Calculations on rhombohedral Au2 Ba3 Pt1 Sb3 [R32] with r2SCAN meta-GGA yield a volume of 31.0 Å³ per atom.
With DFT (PBEsol), we obtain for tetragonal Ba5 In1 [P4/mmm] (-1.2% equibiaxial strain in (100)) a volume of 50.1 Å³ per atom.
With PBEsol+D3(BJ), we obtain for AlN [P42/mnm] (+3% uniaxial strain along [110]) a volume of 11.0 Å³ per atom. In the lab, unstrained AlN (P63mc) shows a volume of 10.43 Å³/atom (diffraction).
Calculations on monoclinic Cd1 Pb1 Se4 Sn2 [C2/m] with HISS+SOC yield a volume of 26.8 Å³ per atom.
Calculations on monoclinic Ba1 In1 Pt1 Zn1 [Cm] with DFT (PBEsol) yield a volume of 25.8 Å³ per atom.
With DFT (PBEsol), we obtain for Sr2IrPtN2 [Pmmm] a volume of 18.2 Å³ per atom.
With DFT (PBEsol), we obtain for Mg2SeTe [R-3m] a volume of 22.9 Å³ per atom.
With r2SCAN meta-GGA, we obtain for Cu2HgGeS2Te2 [Fmm2] a volume of 24.2 Å³ per atom.
With SevenNet-0 (machine-learned potential), we obtain for orthorhombic Co1 Ir1 Ru1 W1 [Pmmm] a volume of 13.7 Å³ per atom.
With r2SCAN meta-GGA, we obtain for tetragonal Cd1 Pb4 Te5 [I4/mmm] a volume of 33.6 Å³ per atom.
With DFT (PBEsol), we obtain for PbTi2O5 [C2] a volume of 12.2 Å³ per atom.
With PET-OMat-S (machine-learned potential), we obtain for hexagonal Ag2 Li1 Sb1 [P63/mmc] a volume of 20.7 Å³ per atom.
Calculations on cubic Ba2 Se6 Sn1 Ti1 [Fm-3m] with MACE-MPA-0 (machine-learned potential) yield a volume of 28.5 Å³ per atom.
Calculations on tetragonal magnesium acetylide (MgC2) [P42/mnm] with rev-vdW-DF2 yield a volume of 12.7 Å³ per atom.
With rigid-ion Morse (force field), we obtain for anatase (titanium dioxide) (+1% equibiaxial strain in (100)) a volume of 11.5 Å³ per atom. As measured, unstrained TiO2 (I41/amd) has a volume of 11.17 Å³/atom (diffraction).
With r2SCAN+rVV10, we obtain for rhombohedral Pb2 Sc3 [R-3m] a volume of 26.4 Å³ per atom.